Calculations on GdRu₂CP (Cmcm) with r²SCAN yield a largest atom-resolved magnetic moment of 6.97 Bohr magnetons, a saturation magnetic polarisation J_s of 0.00 T, an absolute spin polarisation at the Fermi level of 0.0 % and an energy change from FM to the most stable non-FM ordering of -7 meV per magnetic atom.
Calculations on Li₁₀Hg₂S₇ (Cm) with r²SCAN yield a net spin moment of 0.00 μ_B/atom.
With r2SCAN+U, we obtain for Sr₂TiTaO₆ (P1̄) a largest atom-resolved magnetic moment of 0.64 Bohr magnetons, a saturation magnetic polarisation J_s of 0.00 T and an energy change from FM to the most stable non-FM ordering of -15 meV per magnetic atom.
Calculations on Ga₂ZrTe₄ (P3̄m1) with r²SCAN yield a net spin moment of 0.00 μ_B/atom.
With r2SCAN+D4, we obtain for Hg3ZnCl4 (C2/m) a net spin moment of 0.00 μ_B/atom.
Calculations on Na2ZnGe (Cmcm) with PBE yield a volumetric mass density of 3.22 g/cc, an energy relative to competing phases of -40 meV atom⁻¹, an atomisation energy per atom of 1.90 eV per atom and a DOS at the Fermi level of 0.08 per eV per atom.
Calculations on ScBe₂C₂ (P6₃/mmc) with r²SCAN yield a net spin moment of 0.00 μ_B/atom.
With r²SCAN, we obtain for Ca₂CrMoO₆ (P2₁/c) a largest atom-resolved magnetic moment of 2.23 Bohr magnetons, a saturation magnetic polarisation J_s of 0.21 T, an absolute spin polarisation at the Fermi level of 100 % and an energy change from FM to the most stable non-FM ordering of 38 meV per magnetic atom.
Calculations on Pb₂TiVO₆ (I4mm) with r2SCAN+U yield a B_0 of 70 GPa.
Calculations on FeBe (Pm-3m) (no spin) with r²SCAN yield an atomic volume of 8.7 Å³/atom.
With r²SCAN, we obtain for Mn₅B₂P (I4/mcm) a largest atom-resolved magnetic moment of 2.37 Bohr magnetons, a saturation magnetic polarisation J_s of 1.54 T, an absolute spin polarisation at the Fermi level of 60 % and an energy change from FM to the most stable non-FM ordering of 36 meV per magnetic atom. Experiment gives Mn5B2P (I4/mcm) a saturation moment per atom of 0.6675 μB (polycrystal, 5 K, SQUID magnetometry).
With r2SCAN+rVV10, we obtain for Li₄CrO₂F₃ (P2₁/m) a calculated minimum direct band gap of 3.05 eV.